formula & space group & theory & V/N [Å³/atom] & lab value \\
\hline
tetragonal Ag4PbZn7In4Te16 & I-4 & HSEsol & 31.3 & - \\
rhombohedral MgNi4O8 & R-3m & DFT (r2SCAN) & 10.3 & - \\
rhombohedral PtIn17Se27 & R3 & r2SCAN+rVV10 & 26.0 & - \\
monoclinic Ca2Fe7O11 & C2/m & r2SCAN+U+rVV10 & 10.6 & - \\
monoclinic Ca3Si2P4 & P2_1/c & DFT (r2SCAN) & 21.9 & - \\
tetragonal CuIn3As2Se2 & P-4m2 & DFT (r2SCAN) & 26.5 & - \\
cubic Sr2HoNbO6 & Fm-3m & DFT (r2SCAN) & 14.4 & - \\
Cd4GeS6 & Cc & HSEsol & 23.1 & volume 23.06 Å³/atom (293 K, diffraction) \\